(010) ordered In$_{0.25}$Al$_{0.75}$N surface in Cm, 4.8 Å slab by PBEsol -> surface energy 2.06 J/m2
rhombohedral BiI$_3$ in R$\bar{3}$, 2D sheet, 1 monolayer by PBE+D3(BJ) -> calculated smallest direct gap 2.678 eV; vs experiment: bulk BiI3 (R-3): smallest direct gap = 1.96 eV (single crystal, spectroscopic ellipsometry)
WFeGa$_2$Ge$_2$ (tungsten iron gallium germanide) in P$\bar{4}$m2 by LDA -> net magnetic moment 0.34 μB/atom
Al3InP2As2 in Pm by PBEsol -> bulk modulus 74 GPa
ThFe2CSi in Cmcm, (100) surface, 5.8 Å film by PBEsol -> work function 4.09 eV
MgCr$_2$Se$_4$ (magnesium chromium selenide) in Fd$\bar{3}$m by LDA -> calculated band gap 0.62 eV
(100) CoSb$_2$O$_6$ surface in P4$_2$/mnm, 7.0 Å slab by PBEsol -> density of states within about 0.2 eV of the Fermi level 0.297 states/eV per atom, spin polarisation near the Fermi level -78.58 %, largest spin moment on one atom 2.612 μB
Ba$_2$ZrRuO$_6$ (barium zirconium ruthenium oxide) in Fm$\bar{3}$m by revPBE -> formation energy -2.49 eV/atom
PtAs2 in Pa-3, Pd substituting for Pt, 1 in 8 by WC (remark: doubtful: it includes the strain energy of another functional's geometry) -> substitution energy 0.58 eV
cubic Co$_3$O$_4$, point defect V$_{\mathrm{Co}}^{0}$ (4-fold site), calculated in a cell of 28 atoms by PBEsol (remark: not the ground state) -> net spin moment of the cell 11 μB, largest spin moment on one atom 2.410 μB
(10$\bar{1}$0) lonsdaleite Si surface, H-terminated 16.7 Å slab by PBE0@PBE (remark: doubtful: differences from other cells or methods may come from unequal k-meshes, smearings or other settings) -> electron affinity 3.21 eV
(001) MnP-type NiSi surface, 8.3 Å slab by PBEsol -> surface energy 2.11 J/m2
CuGaPCl in I2$_1$2$_1$2$_1$, point defect Zn$_{\mathrm{Cu}}$, with 25% zinc by PBEsol -> lattice constant a 5.493 Å, lattice constant b 5.642 Å, lattice constant c 10.86 Å, mean distance from the doped site to its 2 nearest neighbours 2.292 Å, change in volume per atom 4.111 %
zircon-type YAsO$_4$, point defect As$_{\mathrm{i}}^{0}$, calculated in a cell of 36 atoms by LDA -> net spin moment of the cell 1 μB, largest spin moment on one atom 0.478 μB
NbCoCu intermetallic in Imma by PBEsol -> formation energy -0.02 eV/atom
dolomite-type BaB$_2$TiO$_6$, point defect Zr$_{\mathrm{Ti}}$, on 1 of 4 sublattice sites by AM05 (remark: doubtful: it includes the strain energy of another functional's geometry) -> substitution energy -1.12 eV